Simulation summary

Crystal & Symmetry & Case & Method & Remark & Result & experiment \\
\hline
cesium sodium cobalt fluoride (Cs2NaCoF6) & R-3m & biaxially strained by +0.5% in the (0001) plane & DFT-PBEsol & - & strain perpendicular to the (0001) plane -0.367 % & - \\
w-BN & P63mc & +1.5% biaxial strain in the (0001) plane & PBE+D3(BJ) & - & static relative permittivity 6.9 & unstrained BN (phase not stated): static permittivity 4.1 (bulk material) \\
mercury zinc sulfide (HgZn2S3) & P6_3mc & - & MACE-MPA-0 (machine-learned potential) & - & frequency of the lowest Γ-point optical mode (negative values denote imaginary frequencies) 23.71 cm^-1 & - \\
calcium zinc oxide (CaZnO2) & I4_1/amd & - & DFT-PBEsol & doubtful & harmonic mean of the directional hole effective masses 1.152 m0 & - \\
CdSb & Pbca & - & DFT-PBE & doubtful: the gap is so narrow that the bands may be crossed or inverted & calculated minimum direct band gap 0.228 eV & - \\
zirconium monocarbide (ZrC) & P6_3/mmc & NiAs-type starting geometry & revPBE & - & density of states within about 0.2 eV of the Fermi energy 0.284 states/eV per atom; mean Fermi speed 4.260 10⁵ m/s & - \\
HfZrS4 & P-3m1 & - & DFT (LDA) & without LO-TO splitting & highest Γ-point phonon frequency 345 cm^-1 & - \\
zirconium tin platinum sulfide (Zr2SnPtS8) & C2/m & - & DFT-PBE & doubtful & harmonic mean of the directional hole effective masses 0.726 m0 & - \\
CuPt-ordered GaP0.5As0.5 & - & cell parameters taken from Al2PAs & PET-OMat-S (machine-learned potential) & - & GH 42.61 GPa; Young's modulus (Voigt–Reuss–Hill average) 105.6 GPa; second-order elastic constant C11 130.9 GPa; second-order elastic constant C12 39.28 GPa; second-order elastic constant C13 31.21 GPa; second-order elastic constant C33 142.5 GPa & - \\
CuAsO & Pnma & - & SevenNet-l3i5 (machine-learned potential) & - & volume per atom 14.9 Å^3/atom & - \\
lithium tantalum oxide (Li7TaO6) & R3 & - & DFT-PBEsol & - & second-order elastic constant C33 182.7 GPa; second-order elastic constant C44 77.81 GPa; νH 0.247; longitudinal sound velocity vl (polycrystalline) 6.521 km/s; isotropic aggregate VS 3.781 km/s; elastic-constant Debye temperature TD 597.2 K & - \\
tungsten zirconium tantalum silicide (WZr2TaSi4) & Pmmm & - & DFT-PBEsol & - & crystal density 8.514 g cm⁻³; mean NN distance 2.601 Å; unit cell dimension a 3.642 Å; length of lattice vector b 4.650 Å; unit cell dimension c 7.597 Å; avg. NN distance at the W site (4 neighbors) 2.563 Å & - \\
4H-zinc(II) sulfide & - & - & DFT (LDA) & - & me* 0.16 m0 & ZnS (phase not stated): electron mass 0.28 m_e (at Γ) \\
Eu3Co4Si4 & Immm & - & PBE+U & - & heat of formation -0.38 eV/atom & - \\
zinc-blende aluminium nitride & - & biaxially strained by -0.8% in the (001) plane & GW (G0W0 from PBE) & - & calculated minimum direct band gap 5.624 eV & AlN (F-43m): smallest direct gap 5.93 eV (film, spectroscopic ellipsometry) \\
Si3C & R3m & ε = -3% along [0001], all other strain components zero & PET-OMAD-S (machine-learned potential) & - & frequency of the lowest Γ-point optical mode (negative values denote imaginary frequencies) 132.4 cm^-1 & - \\